First-principles data

## ScZrSnC in P63mc, (11-20) surface, 8.3 Å film
GAM results
D(E) averaged from about 0.2 eV below to about 0.2 eV above E_F: 0.594 states/eV per atom

## InGaSSe in Pmn21
DFT-LDA results
formation energy: -0.6 eV/atom

## rhombohedral Y3Au2Al7 in R-3m, no. 166
SCAN results
remark: doubtful: it includes the strain energy of another functional's geometry
formation energy: -0.7 eV/atom

## ADP (H6PNO4) in I-42d, no. 122
DD-RSH-CAM results
calculated largest gap near E_F: 10.50 eV
calculated gap between the highest occupied and lowest unoccupied levels: 10.50 eV
measured: optical gap 6.8 eV (approximate one-photon absorption edge)

## cubic ordered Hf0.5Zr0.5Cr2 in F-43m, no. 216, neutral Cr_Hf, 24-atom cell
r2SCAN meta-GGA results
D(E) averaged from about 0.4 eV below to about 0.4 eV above E_F: 0.730 states/eV per atom
spin polarisation near the Fermi level: -10.11 %
net spin magnetic moment per cell: 0.199 μB
largest atomic spin magnetic moment: 3.001 μB

## monoclinic ordered SnPtS0.5Se3.5 in Cm, no. 8
TASK results
m_e*: 0.54 m_e

## YbCu2Si2, (100) surface slab, about 8 Å thick, with Ag for the outermost Cu
SOGGA results
D(E) averaged from about 0.2 eV below to about 0.2 eV above E_F: 0.425 states/eV per atom

## scheelite holmium vanadate
PET-OMat-S (machine-learned potential) results
volume: 12 Å³/atom
measured: HoVO4 (I41/amd): volume 12.98 Å³/atom (diffraction)

## HfPt4S2Se8, Br_Se (site 6 of 8) in a sheet, 1 in 16
GGA-PBEsol results
remark: doubtful: this method may have relaxed the cell to another structure than the given one
substitution energy: 0.6 eV

## Hf2TaSe4Te2 in P3m1, S substituting for Te (next to 3 Hf), 1 in 8
r2SCAN+D3(BJ) results
D(E) averaged from about 0.4 eV below to about 0.4 eV above E_F: 0.296 states/eV per atom

## In5Ga2As2Sb5 in R3m, neutral Sb vacancy (site 3 of 5), 42-atom cell
GGA-PBEsol results
remark: doubtful: it relaxed to a cell whose proportions differ from the given one's by over 8%
D(E) averaged from about 0.4 eV below to about 0.4 eV above E_F: 0.125 states/eV per atom

## cubic Fe2Al3Si in Fd-3m, no. 227, Ni_Si, 1 in 4
r2SCAN meta-GGA results
D(E) averaged from about 0.4 eV below to about 0.4 eV above E_F: 0.615 states/eV per atom